compound & space group & system & method & result & experiment \\
\hline
BaZn2 & C2/c, monoclinic & - & r2SCAN & mean density of states in a window of roughly ±0.4 eV centred on EF 0.628 states/eV per atom & - \\
Al2As3In2Sb & Fmm2, orthorhombic & lattice parameters set to In2Ga2As3Sb values & r2SCAN & calculated minimum vertical band gap 0.900 eV & - \\
AsCd2Cs4Mg2Sb3 & Fmm2, orthorhombic & at a pressure of 1.5 GPa & r2SCAN & longest Sb–neighbour distance in the first coordination sphere 2.947 Å; volumetric strain -6.098 % & - \\
AgAl3InRu2 & Amm2, orthorhombic & +1.2% (001) biaxial strain & PBEsol & calculated band gap 0.00 eV & - \\
InB4P4Sb & Imm2 & - & HSE06 & mean density of states in a window of roughly ±0.2 eV centred on EF 0.030 states/eV per atom & - \\
Ni5Pt3 & I-4m2, tetragonal & - & MACE-MPA-0 (machine-learned potential) & C44 110.4 GPa; Poisson's ratio from the Hill-averaged bulk and shear moduli 0.329; polycrystalline longitudinal sound velocity 4.829 km/s; S-wave velocity of the polycrystalline material 2.440 km/s; elastic Debye temperature θD 347.6 K & - \\
C6H4S4 & P2_1/c, monoclinic & - & rVV10 & cell volume per atom 13.6 Å³/atom & volume = 13.96 Å³/atom (150 K, diffraction) \\
Hf2MoN2Zr & Amm2, orthorhombic & lattice parameters set to Hf2TiMoN2 values & PBEsol & mean density of states in a window of roughly ±0.2 eV centred on EF 0.475 states/eV per atom & - \\
AlNiTa6 & Pm-3, cubic & - & PET-OMat-S (machine-learned potential) & polycrystalline longitudinal sound velocity 4.438 km/s; S-wave velocity of the polycrystalline material 2.380 km/s; elastic Debye temperature θD 307.6 K & - \\
Bi2CdLa2O2Zn & P-4m2, tetragonal & - & HSE06 & ΔHf -1.78 eV atom⁻¹ & - \\
D019 Ir3Mo & - & +1.5% [1-100] uniaxial strain & r2SCAN & avg. transverse strain εT -0.354 % & - \\
CdLi2Te2 & P2_1/m, monoclinic & - & PBEsol & cell volume per atom 26.0 Å³/atom & - \\